- orthorhombic TaW<sub>2</sub>O<sub>8</sub> in Amm2, +1.6% uniaxial deformation along [010]: DFT-PBEsol ⟨ε<sub>⊥</sub>⟩ -0.292 %
- alpha-cristobalite SiO<sub>2</sub> in P4<sub>1</sub>2<sub>1</sub>2, -0.5% uniaxial deformation along [001]: non-SCC DFTB (tight binding) cell volume per atom 13.4 A^3/atom [experimental value: unstrained SiO2 (P41212): volume = 14.40 Å³/atom (338 K, diffraction)]
- Ca2TiMnO6 in P4/mmm: r²SCAN+rVV10 (remark: not the ground state; doubtful: so small a gap may close between the k-points) theoretical band gap 0.06 eV
- orthorhombic ordered Sn<sub>0.2</sub>Si<sub>0.3</sub>Ge<sub>0.5</sub> in Imm2, biaxially strained by -2% in the (001) plane: DFT-PBE a-axis length 4.042 Å, lattice constant b 20.27 Å, unit-cell parameter c 5.910 Å, theoretical density 4.697 g/cm^3, mean nearest-neighbour distance 2.448 Å, smallest first-neighbour distance of germanium 2.392 Å
- ordered Zr<sub>0.5</sub>Ti<sub>0.5</sub>S<sub>3</sub>, two-dimensional (2D) nanosheet: DFT (LDA) (remark: doubtful) E<sub>vac</sub> − E<sub>CBM</sub> 5.44 eV
- tetragonal La<sub>3</sub>FeAl<sub>2</sub>O<sub>9</sub> in P4/mmm, biaxially strained by -1% in the (110) plane: SevenNet-0 (machine-learned potential) cell volume per atom 11.3 A^3/atom
- rhombohedral PbTiO<sub>3</sub> in R3m: DFT-PBE theoretical minimum vertical band gap 2.492 eV
- CoNi4Si10 in R-3m, -1.2% biaxial strain in the (0001) plane: PET-OMat-S (machine-learned potential) E<sub>strain</sub> 2.624 meV atom⁻¹, average in-plane stress (tensile positive) -2.663 GPa
- monoclinic Ir<sub>2</sub>Co<sub>3</sub>Ni in C2/m, +2.4% uniaxial deformation along [001]: DFT-PBEsol cell volume per atom 11.9 A^3/atom
- monoclinic PtNi<sub>3</sub>Si<sub>4</sub> in Pm, in the unit cell of PtNi<sub>3</sub>Ge<sub>4</sub>: r²SCAN+rVV10 electronic density of states near the Fermi level (within about 0.2 eV) 0.303 states/eV per atom
- ordered In0.25Ga0.25Al0.5N in P3m1, trigonal: DFT-PBE theoretical minimum vertical band gap 1.337 eV
- ZrS2 in P63mc: DFT (LDA) theoretical minimum vertical band gap 1.325 eV
- rhombohedral Cd<sub>3</sub>Mg<sub>4</sub>S<sub>4</sub>Se<sub>3</sub> in R3m, biaxially strained by +1.2% in the (11-20) plane: DFT-PBEsol (remark: doubtful: the differences between the cells may be largely numerical noise or rounding) m<sub>e</sub>* 0.16 m_0
- rhombohedral Y<sub>2</sub>Sc<sub>2</sub>InN<sub>5</sub> in R3m, biaxially strained by +1.5% in the (0001) plane: PET-OMat-S+D3(BJ) (machine-learned potential) E<sub>strain</sub> 6.993 meV atom⁻¹, average in-plane stress (tensile positive) 5.684 GPa
- cubic Na<sub>2</sub>O in Pn-3m, in the unit cell of Ag<sub>2</sub>O: DFT (r2SCAN) softest optical mode frequency at q = 0 (negative if unstable) -132.2 cm^-1
- rhombohedral CdB<sub>2</sub>ZrO<sub>6</sub> in R-3, biaxially strained by -1% in the (0001) plane: DFT-PBE hole effective mass (harmonic mean over directions) 1.208 m_0, E<sub>strain</sub> 1.966 meV atom⁻¹, average in-plane stress (tensile positive) -2.597 GPa
- CuAu-ordered Ga2AsSb in P-4m2, +3% biaxial strain in the (001) plane: PET-OMat-S (machine-learned potential) softest optical mode frequency at q = 0 (negative if unstable) 65.06 cm^-1
- tetragonal WNi in P4/mmm, biaxially strained by +0.8% in the (001) plane: DFT (LDA) softest optical mode frequency at q = 0 (negative if unstable) 184.0 cm^-1
- tetragonal Li<sub>2</sub>BaTa<sub>2</sub>O<sub>7</sub> in I4/mmm: DFT-PBEsol enthalpy of formation -2.88 eV per atom
- rhombohedral HgZn<sub>4</sub>Se<sub>3</sub>Te<sub>2</sub> in R3m: Stillinger-Weber (force field) elastic stiffness constant C<sub>44</sub> 20.56 GPa
- tetragonal MoRh in P4/mmm: DFT-PBEsol theoretical density 11.59 g/cm^3, mean nearest-neighbour distance 2.712 Å, a-axis length 2.712 Å, unit-cell parameter c 3.876 Å, average of the 14 shortest interatomic distances from the Rh site 2.880 Å
- Al4PAs3 in Pmm2, +3% biaxial strain in the (001) plane: r²SCAN+D3(BJ) cell volume per atom 22.7 A^3/atom
- L12 Cu<sub>3</sub>Ag in Pm-3m: EAM (force field) G<sub>H</sub> 48.95 GPa, polycrystalline Young's modulus (Hill) 132.1 GPa, elastic stiffness constant C<sub>11</sub> 180.0 GPa, elastic stiffness constant C<sub>12</sub> 128.5 GPa, elastic stiffness constant C<sub>44</sub> 75.16 GPa, polycrystalline Poisson's ratio ν (Hill average) 0.349
- fcc W: PW91 electronic density of states near the Fermi level (within about 0.2 eV) 1.305 states/eV per atom, average electron speed at the Fermi level 4.734 10⁵ m/s